Calculated properties

1. ZrWTeO8 (P1): r²SCAN density 6.59 g cm⁻³, signed distance to the hull of all other phases (positive above) 68 meV per atom, cohesive energy 5.67 eV atom⁻¹
2. SiC (Pnma): r²SCAN V/N 11 Å^3/atom [expt.: SiC (R3m): volume = 10.33 Å³/atom (diffraction)]